First-principles data

ZrSnS3Se [P3m1] (+1.5% biaxial strain in the (0001) plane) was studied in r2SCAN+D3(BJ), where its lattice parameter a equals 3.751 Å, its c-axis lattice parameter equals 11.90 Å, its ρ_calc equals 4.411 g/cm³, its average distance from each atom to its closest neighbor equals 2.601 Å, its smallest first-neighbour distance of tin equals 2.594 Å and its longest Sn–X distance (X = first-shell neighbor) equals 2.595 Å.
CaZnSn2 [P4/mmm] was studied in DFT-PBE, where its volume per atom equals 24.6 Å³ per atom.
Within MACE-MPA-0 (machine-learned potential), BaAuInAs2 [P3m1] (+1.5% uniaxial strain along [0001]) is found to have a frequency of the lowest Γ-point optical mode (negative values denote imaginary frequencies) of 43.49 1/cm.
Ga5P4As [R3m] (+4.5% shear strain between [0001] and [1-100]) was studied in DFT-PBE, where its average distance from each atom to its closest neighbor equals 2.389 Å, its smallest first-neighbour distance of phosphorus equals 2.381 Å and its longest P–X distance (X = first-shell neighbor) equals 2.415 Å.
PtNiGeSi [Pm] (-1.5% biaxial strain in the (001) plane) was studied in DFT-PBE, where its average DOS within approximately ±0.2 eV of the Fermi level equals 0.373 states/eV per atom, its strain energy equals 5.104 meV/atom and its average in-plane stress (tensile positive) equals -3.735 GPa.
Within DFT-r2SCAN, CsCu2Br3 [Cmcm] (+1% uniaxial strain along [010]) is found to have an average electron effective mass of 0.36 m_e.
Within DFT (LDA), WMn2Sn [Fm-3m] is found to have a Fermi velocity averaged over the Fermi surface of 2.772 10⁵ m/s.
Mg6GeZnSe8 [C2/m] was studied in DFT-PBE, where its calculated minimum direct band gap equals 1.346 eV.
InAlN2 [P3m1] (+1.5% uniaxial strain along [0001]) was studied in WC, where its calculated band gap equals 0.55 eV. Measurements on Al0.5In0.5N (alloy, wurtzite, P63mc) find an optical gap of 2.56 eV (film, sputtered on sapphire, degenerate n-type 10^20-10^21 cm-3, Burstein-Moss shifted).
Within DFT (LDA), rutile TaO2 is found to have a ρ_calc of 10.26 g/cm³, an average distance from each atom to its closest neighbor of 1.999 Å, a lattice parameter a of 4.919 Å, a c-axis lattice parameter of 2.848 Å and a ⟨d_NN⟩ (Ta site, 6-fold coordination) of 2.035 Å. Measurements on it find a density of 10 g/cm³ (tetragonal, 298 K) and a = 4.709, c = 3.065 Å (tetragonal).
Within GFN1-xTB (tight binding), willemite-II Si3N4 [I-43d] (+2.4% biaxial strain in the (111) plane) is found to have a volume per atom of 10.8 Å³ per atom. Measurements on unstrained Si3N4 (P63/m) find a volume of 10.40 Å³/atom (295 K, diffraction).
Within DFT-PBE, ZrS2 [I41/amd] is found to have a volume per atom of 24.3 Å³ per atom.
Within DFT-r2SCAN, Ni2PdCuSn4 [P2/m] is found to have a volume per atom of 18.2 Å³ per atom.
Within HSE06+SOC, a sheet of ZrSSe (remark: doubtful) is found to have a CBM depth below vacuum of 4.93 eV.
Within DFT-PBE, Sc2Mo4Al3C3 [Cmcm] is found to have a volume per atom of 14.3 Å³ per atom.
Pb4CrV3O13 [R3m] was studied in DFT-r2SCAN, where its magnetization M equals 0.14 μ_B/atom.
Co2NiSi6 [P-3m1] (-2.4% biaxial strain in the (0001) plane) was studied in GFN1-xTB (tight binding), where its strain energy equals 12.84 meV/atom and its average in-plane stress (tensile positive) equals -5.895 GPa.
Mn3Co3Ga2N2 [Pmmm] was studied in DFT-PBEsol, where its lattice parameter a equals 3.700 Å, its cell parameter along the b axis equals 3.705 Å, its c-axis lattice parameter equals 7.395 Å, its ρ_calc equals 8.338 g/cm³ and its average distance from each atom to its closest neighbor equals 1.995 Å.
Within PET-OMat-S (machine-learned potential), RuNiGe2 [Pmc21] (remark: without LO-TO splitting) is found to have a maximum zone-center phonon frequency (no LO-TO splitting) of 273 1/cm.
Ta3Ti2C5 [C2/m] (+0.75% uniaxial strain along [010]) was studied in DFT-r2SCAN, where its volume per atom equals 10.8 Å³ per atom.
Within HSE06@PBE, Ga8Se5S3 [P3m1] is found to have a calculated band gap of 1.61 eV.
SnSiO4 [Cmmm] (+3% biaxial strain in the (010) plane) was studied in rigid-ion Morse (force field), where its volume per atom equals 10.6 Å³ per atom.
LuGe2TaO6 [Fm-3m] was studied in DFT-PBEsol, where its frequency of the lowest Γ-point optical mode (negative values denote imaginary frequencies) equals -266.0 1/cm and its mean high-frequency relative permittivity equals 8.402.
Within DFT-PBE, K3TeF [Pm-3m] (-2.4% biaxial strain in the (001) plane) is found to have an average electron effective mass of 0.28 m_e.